First-principles data

HSE06 gives VMnGa (I4mm) a formation energy of 0.30 eV per atom. PET-OMat-S (machine-learned potential) predicts that BeZnS₂ (P4̄m2) (ε_[001] = +1.5%, uniaxial) has an energy relative to the unstrained cell of 0.998 meV/atom and a uniaxial stress, positive in tension of 1.275 GPa. r²SCAN predicts that BaFe2C2 (I4/mmm) has a volume of 13.8 Å³ per atom. rev-vdW-DF2 gives TiTaSb (I4/mmm) a volume of 19.7 Å³ per atom. r²SCAN gives Cs2PbBr4 (C2/m) (-1% biaxial strain in the (010) plane) a longest distance from Pb to its first shell of neighbours of 3.073 Å and a strain normal to the (010) plane of 0.884 %. sX-LDA predicts that ScB₃N₄ (Pm) has a computed band gap of 1.66 eV. r²SCAN+D3(BJ) gives CSe2 (Pa-3) (remark: without LO-TO splitting) a highest zone-center phonon frequency of 1315 cm⁻¹. PET-MAD-S 1.6 (machine-learned potential) predicts that TiAg (P4/mmm) has a volume of 16.9 Å³ per atom. As measured, it has a volume of 17.17 Å³/atom (diffraction). HSE06 gives Sc2GeSe (R-3m) (+2.25% shear strain between [0001] and [1-100]) a density of states within about 0.2 eV of the Fermi level of 0.122 states/eV per atom, an energy relative to the unstrained cell of 2.103 meV/atom and a shear stress of 1.447 GPa. evGW0@r²SCAN gives RbLiCd₃O₄ (Cm) (ε_[010] = -0.5%, uniaxial) a computed smallest direct gap of 1.993 eV. r²SCAN predicts that BaCaOS (P6₃mc) has a volume of 26.0 Å³ per atom. GAM gives PbCdSe₂ (P4/nmm) a hole mass (harmonic mean over directions) of 0.418 m_e.